{"compound": "MoAs2", "space_group": "I4/mmm", "method": "PBE+D3(BJ)", "mass per unit volume [g/cm^3]": 8.680, "average nearest-neighbor distance ⟨d_NN⟩ [Å]": 2.735, "a-axis length [Å]": 3.349, "cell length c [Å]": 8.387, "average distance from the Mo site to its 8 nearest neighbors [Å]": 2.735}
{"compound": "La1 Pd2", "space_group": "P6/mmm, hexagonal", "system": "biaxial ε_∥ = -1%, (0001) plane", "method": "DFT-PBEsol", "theoretical E_gap [eV]": 0.00}
{"compound": "silicon(IV) oxide", "space_group": "P6222, hexagonal", "method": "DFT-PBE", "remark": "without LO-TO splitting", "highest Γ-point phonon frequency [1/cm]": 1162, "lab value": "SiO2 (rutile (stishovite), P42/mnm): highest zone-centre phonon = 967 cm⁻¹ (Raman scattering)"}
{"compound": "Mg4 O7 Zn3", "space_group": "R-3m, rhombohedral", "system": "ε_biax = +2.4% in the (0001) plane, all other strains zero", "method": "rigid-ion Morse (force field)", "total energy per atom referenced to zero strain [meV atom⁻¹]": 13.41, "mean in-plane stress (negative in compression) [GPa]": 9.056}